Simulation summary

crystal	space group	case	functional	remark	result	experiment
B₂CaIr₂	-	(010) slab, ~9 Å thick	r2SCAN	-	DOS within ~0.2 eV of E_F 0.366 states/eV per atom	-
trigonal GaInSeTe	No. 156	freestanding sheet, 3 ML	PBEsol+D3	doubtful	ionization potential (IP) 5.4 eV	-
rhombohedral As₂In₅Sb₃(112̄0)	No. 166	film 8.2 angstroms in thickness	PBEsol	doubtful	DOS within ~0.2 eV of E_F 0.431 states/eV per atom	-
orthorhombic O₁₆Pt₄SSe₃	No. 44	-	PBE0-1/3	-	calculated band gap E_g 3.2 eV	-
NiAs-type SeTi	No. 194	-	r2SCAN	-	unit cell dimension a 3.427 Å; unit-cell edge length c 6.747 Å	a = 3.559, c = 6.22 Å (diffraction)
MgAg2SiSSe3	Cm	Br substituting for Se (site 1 of 2), 1 in 12	r2SCAN	-	substitution energy 0.7 eV	-
orthorhombic Ag₃Au₈In₂(110)	No. 65	film 14.0 angstroms in thickness	r2SCAN	-	γ_surf 0.8 J m-2	-
hexagonal CaMg₃(101̄1)	No. 194	film 11.8 angstroms in thickness	LDA	doubtful: it includes the strain energy of another functional's geometry	γ_surf 0.7 J m-2	-
trigonal Au₃Cu₅Sn₈	No. 156	neutral Sn vacancy (site 6 of 8), supercell size: 48 atoms	r2SCAN	-	DOS within ~0.4 eV of E_F 0.336 states/eV per atom	-
CaO4Cl2	-	neutral Cl vacancy in a sheet, 28-atom cell	optB88-vdW	doubtful	ionization potential (IP) 4.3 eV	-
SnSi11	C222	neutral Sn vacancy, 48-atom cell, Si-rich	LDA	doubtful: it includes the strain energy of another functional's geometry	formation energy 3.9 eV	-
monoclinic GaS	No. 8	-	rVV10	-	bulk modulus K 36 GPa	GaS (P63/mmc): bulk modulus 37 GPa